r²SCAN run on NH6PO4 in I-42d finished: calculated band gap = 6.22 eV [experiment: optical gap 6.8 eV (approximate one-photon absorption edge)]
GW (G0W0 from HSE06) run on monoclinic digallium trisulfide finished: calculated band gap = 3.60 eV [experiment: band gap 2.8 eV]
G0W0 with spin-orbit coupling run on schiavinatoite (NbBO4) finished: calculated band gap = 4.35 eV
HSE run on Nb4Ba5O15 in P-3m1, no. 164 finished: calculated band gap = 4.14 eV [experiment: band gap 3.8 eV]
LAK run on ZnKP in P63/mmc, no. 194 finished: calculated band gap = 1.60 eV
r²SCAN run on Al6CoFe5 in P2/m, no. 10 finished: calculated band gap = 0.00 eV
HSE run on CuSbSe in Pnma, no. 62 finished: calculated band gap = 0.33 eV
DD-r2SCANH with spin-orbit coupling run on PdSe4S2I2 in P-1 finished: calculated band gap = 1.22 eV
HSE run on KGeH2 in P1, no. 1 finished: calculated band gap = 2.57 eV
HSE run on magnesium tetraboride in Pnma, no. 62 finished: calculated band gap = 0.66 eV
HSE run on rubidium hexachlorostannate(IV) in Fm-3m, no. 225 finished: calculated band gap = 3.80 eV [experiment: optical gap 4.42 eV (powder, diffuse reflectance)]
HSE run on strontium indium oxide in Pnma, no. 62 finished: calculated band gap = 3.53 eV [experiment: band gap 3.6 eV (tunnel structure)]
HSE run on silver aluminum ditelluride in I-42d, no. 122 finished: calculated band gap = 2.12 eV [experiment: band gap 2.2 eV (chalcopyrite)]
HSE run on CaTeF6 in Fm-3m, no. 225 finished: calculated band gap = 5.75 eV
HSE run on SiAs4Te7 in P-3m1, no. 164 finished: calculated band gap = 0.21 eV
HSE run on alpha-zinc diphosphide finished: calculated band gap = 2.19 eV [experiment: band gap 2.14 eV (300 K, indirect absorption edge)]
r2SCAN+rVV10 run on InScTe2 in R-3m, no. 166 finished: calculated band gap = 0.00 eV
HSE run on gadolinium orthogallate in Pnma, no. 62 finished: calculated band gap = 5.67 eV
HSE run on As2TeS2 in C2 finished: calculated band gap = 1.64 eV
r²SCAN run on Ni2MgO3 in I4/mmm, no. 139 finished: calculated band gap = 2.56 eV
HSE run on SnPbO4 in I-4, no. 82 finished: calculated band gap = 2.63 eV
r²SCAN run on LuTi2N in Cmmm finished: calculated band gap = 0.00 eV
HSE06 with spin-orbit coupling run on AgGaGeS4 in P1 finished: calculated band gap = 2.64 eV [experiment: AgGaGeS4 (orthorhombic Fdd2): band gap 2.84 eV (300 K)]
r²SCAN run on BeOsW in Ima2, no. 46 finished: calculated band gap = 0.00 eV